InTlSe2 (space group I4/mcm), +1.5% biaxial strain in the (001) plane by PBE+D3 → computed energy gap 0.0 eV; vs expt.: unstrained InTlSe2 (I4/mcm): band gap = 1.21 eV (single crystal, indirect)
rhombohedral TiBaO3, -1% uniaxial strain along [0001] by hybrid DFT (HSE06) → computed direct gap Eg,dir 4.383 eV; vs expt.: unstrained TiBaO3 (P4mm): smallest direct gap = 3.05 eV (298 K, optical absorption)
MoWO5 (space group C2/m, No. 12), C2/m order with 71% unlike pairs by hybrid DFT (HSE06) → computed energy gap 0.0 eV
NaHSO4 (space group P21/c) by DFT (r2SCAN) → me* 0.55 m₀
pyrite-type PdS2 (space group Pa-3, No. 205) by DFT (PBEsol) (remark: doubtful: it includes the strain energy of another functional's geometry) → E_f -0.3 eV/atom; vs expt.: PdS2 (Pbca): formation enthalpy = -81 kJ/mol (298 K, thermochemical tables)
ZnCdCs2O3 (space group Pc, No. 7) by DFT (PBEsol) → smallest first-neighbour distance of cesium 2.774 Å, longest Cs bond length in the first coordination shell 3.058 Å
WMoSi2C4 (space group P3m1), +1% biaxial strain in the (0001) plane, other dimensions held by PET-OMAD-S (machine-learned potential) → strain energy 3.415 meV per atom, ⟨σ∥⟩ (tension positive) 4.678 GPa
SnMo3S8 (space group Imm2, No. 44) by PBE+D3(BJ) → a-axis lattice constant 3.227 Å, cell length b 23.83 Å, c 5.797 Å, ρ 4.940 g/cm³, mean NN distance 2.426 Å, smallest first-neighbour distance of sulfur 2.404 Å
Ni9PtFe2 (space group P4/mmm, No. 123) by DFT (PBE) → net magnetic moment μ 1.0 μ_B/atom
Hf2TiS6 (space group P-3m1) by rev-vdW-DF2 → E_f -1.6 eV/atom
NaAsF6 (space group R-3, No. 148) by DFT (PBEsol) → directional harmonic mean hole mass ⟨1/mh*⟩⁻¹ 4.258 m₀
In2Ga3AsN4 (space group P1), +0.8% uniaxial strain along [001] by DFT (PBEsol) → computed direct gap Eg,dir 0.223 eV
Bi4AsO4I (space group C2/m, No. 12), -0.75% uniaxial strain along [001] by DFT (r2SCAN) → strain energy 0.285 meV per atom, σ_uniaxial (tensile > 0) -0.597 GPa
Co3Pd2RuSi3 (space group Amm2, No. 38) by WC → density of electronic states g(E) within roughly 0.2 eV on either side of the Fermi level 0.872 states/eV per atom, near-EF spin polarization -31.95 %, largest local spin magnetic moment μ_spin 0.847 μ_B
Zr2Hf3Eu6S16 (space group I4/mmm, No. 139) by PBE+U → a-axis lattice constant 4.973 Å, c 54.55 Å
MoW2O9 (space group Cmmm, No. 65), -4.5% biaxial strain in the (010) plane by DFT (LDA) (remark: doubtful: the gap is so narrow that the bands may be crossed or inverted) → computed direct gap Eg,dir 0.766 eV